Computed values

1. alpha-V$_{2}$Mg$_{2}$O$_{7}$, -2% uniaxial strain along [010]: DFT-LDA E$_{strain}$ 2.030 meV per atom, axial stress under uniaxial loading (tensile positive) -2.780 GPa
2. Mg$_{2}$Ge$_{5}$ZnO$_{8}$ (P4mm, No. 99), at 1.5 GPa: B3LYP computed minimum direct band gap 2.439 eV, median energy of optical transitions 7.457 eV
3. H5NCl2 (Imm2): r2SCAN+D3(BJ) E$_{f}$ -0.68 eV atom⁻¹
4. Al$_{5}$Co$_{4}$Ti (P4/mmm, No. 123): MACE-MPA-0 (machine-learned potential) wavenumber of the lowest-lying optical phonon at the Brillouin zone centre (negative if imaginary) 98.20 1/cm
5. AsCl$_{3}$ (R$\bar{3}$, No. 148), at 6 GPa: HSE06+D3 computed energy gap 4.18 eV
6. CGa$_{4}$Cl$_{6}$O (R3m, No. 160): rVV10 direction-averaged hole mass m$_{h}$ (harmonic mean) 1.123 m₀
7. Cu$_{4}$Zr$_{3}$Sc (I4/mmm, No. 139), I4/mmm order with 42% unlike pairs: PET-OMat-S (machine-learned potential) E$_{f}$ -0.15 eV atom⁻¹
8. CaSnC2O6 (R-3): HSE06 hybrid DFT computed energy gap 4.81 eV
9. Zn$_{2}$Pb$_{4}$Se$_{3}$Te$_{3}$ (C2/m, No. 12), at 3 GPa: r2SCAN meta-GGA volume 27.2 Å3/atom
10. TeAsI (P2$_{1}$/m, No. 11), -1.2% biaxial strain in the (100) plane: HSE06+D3 computed minimum direct band gap 1.338 eV, direction-averaged hole mass m$_{h}$ (harmonic mean) 0.726 m₀, E$_{strain}$ 1.637 meV per atom, mean biaxial stress (tension positive) -0.607 GPa
11. Fe2CoGe (P4/mmm): MACE-MPA-0 (machine-learned potential) (remark: without LO-TO splitting) maximum zone-center phonon frequency (no LO-TO splitting) 272 1/cm
12. CdK$_{2}$SiSe$_{4}$ (I$\bar{4}$2m, No. 121): r2SCAN meta-GGA wavenumber of the lowest-lying optical phonon at the Brillouin zone centre (negative if imaginary) 36.07 1/cm
13. FeCN2 (P63/mmc): CHGNet 0.3.0 (machine-learned potential) (remark: not the ground state) volume 10.5 Å3/atom [experiment: volume = 10.87 Å³/atom (293 K, diffraction)]
14. Cs2AgBiCl6 double perovskite (Fm-3m), -0.75% biaxial strain in the (001) plane: vdW-DF-C09 volume 30.5 Å3/atom [experiment: unstrained Cs2AgBiCl6 (Fm-3m): volume = 31.43 Å³/atom (293 K, diffraction)]
15. ZrBa$_{6}$O$_{8}$ (Fm$\bar{3}$m, No. 225): WC Poisson's ratio (Voigt–Reuss–Hill average) 0.273, longitudinal wave speed c$_{L}$ in a polycrystal 5.054 km/s, isotropic aggregate V$_{S}$ 2.822 km/s, Debye temperature from elastic wave velocities 341.8 K
16. VWCN (P3m1): PET-MAD-S 1.6 (machine-learned potential) elastic stiffness coefficient c$_{44}$ 160.9 GPa, Poisson's ratio (Voigt–Reuss–Hill average) 0.317, longitudinal wave speed c$_{L}$ in a polycrystal 6.364 km/s, isotropic aggregate V$_{S}$ 3.296 km/s, Debye temperature from elastic wave velocities 515.6 K
17. Cd3Zn3Se5Te (P3m1), -0.8% biaxial strain in the (0001) plane: r2SCAN meta-GGA volume 26.5 Å3/atom
18. Ta$_{4}$Sn$_{4}$TeSe$_{3}$ (I4mm, No. 107): rVV10 volume 24.4 Å3/atom
19. Cu2CdSnSeTe3 (Cm): r2SCAN meta-GGA (remark: doubtful: the gap is so narrow that the bands may be crossed or inverted) computed minimum direct band gap 0.121 eV
20. urea phase I (CH$_{4}$N$_{2}$O), at 4 GPa: rVV10 direction-averaged hole mass m$_{h}$ (harmonic mean) 4.249 m₀
21. NbSe$_{2}$ (P6$_{3}$/mmc, No. 194), -3% biaxial strain in the (0001) plane: rev-vdW-DF2 volume 20.6 Å3/atom [experiment: unstrained NbSe2 (P-6m2): volume = 21.56 Å³/atom (diffraction)]
22. LiVOsSn (F-43m), on the lattice of LiNbOsSn: optB88-vdW Poisson's ratio (Voigt–Reuss–Hill average) 0.393, longitudinal wave speed c$_{L}$ in a polycrystal 3.972 km/s, isotropic aggregate V$_{S}$ 1.667 km/s, Debye temperature from elastic wave velocities 221.9 K
23. Hg$_{6}$S$_{2}$SeTe$_{3}$ (P3m1, No. 156): DFT (PBEsol) E$_{f}$ -0.17 eV atom⁻¹
24. Sn$_{2}$Ag$_{2}$Ca$_{3}$As$_{4}$ (P$\bar{3}$m1, No. 164), +0.5% biaxial strain in the (0001) plane: rev-vdW-DF2 volume 25.3 Å3/atom